Computed values

LaWN3 (space group R3c) | evGW0 from r2SCAN | minimum vertical QP gap in eigenvalue-only self-consistent GW with fixed W (evGW0) 2.28 eV [measured: smallest direct gap = 2.2 eV (powder)]
tetragonal Sr2PtO4 (strontium platinum oxide) (space group I41/acd) | DFT-r2SCAN | shear modulus 29 GPa | E 82 GPa
NiAuPb3 (space group P21/m) | DFT-r2SCAN | calculated band gap 0.00 eV
triclinic Ca17CuMo5ReO36 (space group P1) | DFT-HSE06 | calculated band gap with SOC 1.53 eV
In15RhMo8O48 (space group Cmm2) | r2SCANh | calculated band gap 1.49 eV
cubic Hf-Ni-Cu compound HfNi4Cu (space group F-43m) | DFT-r2SCAN | transport spin polarization (negative if minority spins dominate) 0.00 % | minimum plasma frequency over all directions 3.94 eV | largest principal plasma frequency 3.94 eV | ρλ figure of merit 11.4 10⁻¹⁶ Ω m² | resistivity–mean free path product along the most favorable axis 11.4 10⁻¹⁶ Ω m² | resistivity times electron mean free path along the axis where the product is largest 11.4 10⁻¹⁶ Ω m²
triclinic LiGd7Cu15TaO32 (space group P1) | r2SCAN+U | bulk modulus B 171 GPa
TlAg47S24 (space group P2/m), (101) surface | DFT-r2SCAN | γ_surf 0.28 J/m²
hexagonal InGaTeSe (space group P-6m2) | r2SCAN+rVV10 | net spin moment 0.00 μB/atom
trigonal Mg3In2Cl8 (magnesium indium chloride) (space group P-3m1) | r2SCAN+rVV10 | net spin moment 0.00 μB/atom
inverse spinel copper(II) gallate (space group Imma) | DFT-HSE06 | formation energy from the elements -1.59 eV/atom [measured: CuGa2O4 (Fd-3m): formation enthalpy = -1.8182 eV/atom (298 K)]
GaSn2Br5 (space group Cmcm) | DFT-r2SCAN | net spin moment 0.00 μB/atom
monoclinic IrPd21Ge8Te6 (space group Cm) | DFT-r2SCAN | volume 17.5 Å³/atom
tetragonal Ta2Co2AlGe (tantalum cobalt aluminum germanide) (space group P-4m2), (112) surface plane | DFT-r2SCAN | γ_surf 2.45 J/m²
rhombohedral silver tantalate (space group R-3) | DFT-r2SCAN | density ρ 8.23 g cm⁻³ | decomposition energy ΔE_d (compound minus competing phases) 23 meV per atom | cohesive energy (E_coh) 6.08 eV/atom [measured: AgTaO3 (perovskite type): density = 9.244 g/cm³ (X-ray cell volume)]
LiAlTiO4 (space group P4122) | DFT-r2SCAN | density ρ 3.61 g cm⁻³ | decomposition energy ΔE_d (compound minus competing phases) 39 meV per atom | cohesive energy (E_coh) 6.13 eV/atom
cubic Ti13Re3Pt16N6 (titanium rhenium platinum nitride) (space group Pm-3m), (210) surface plane | DFT-r2SCAN | γ_surf 2.42 J/m²
Pt2GaGeSe8 (space group C2/m) | r2SCAN+D4 | formation energy from the elements -0.35 eV/atom
orthorhombic Cu2MgGeSe4 (space group Pmn21) | DFT-HSE06 | calculated minimum direct energy gap 1.37 eV | calculated band gap with SOC 1.32 eV
monoclinic Mg7Ge9O24 (space group P2) | an optimally tuned hybrid with spin-orbit coupling | calculated band gap 3.73 eV
trigonal Hf5SiN3 (space group P3m1) | DFT-r2SCAN | volume 14.3 Å³/atom
orthorhombic Li2PaBr6 (lithium protactinium bromide) (space group Pnnm) | r2SCAN+rVV10 | density ρ 4.71 g cm⁻³ | decomposition energy ΔE_d (compound minus competing phases) 15 meV per atom | cohesive energy (E_coh) 3.82 eV/atom
orthorhombic TlNb12WO33 (thallium niobium tungsten oxide) (space group Pmmm) | DFT-r2SCAN | bulk modulus B 74 GPa
tetragonal V-Pt compound VPt8 (space group I4/mmm) | DFT-PBEsol | net spin moment 0.00 μB/atom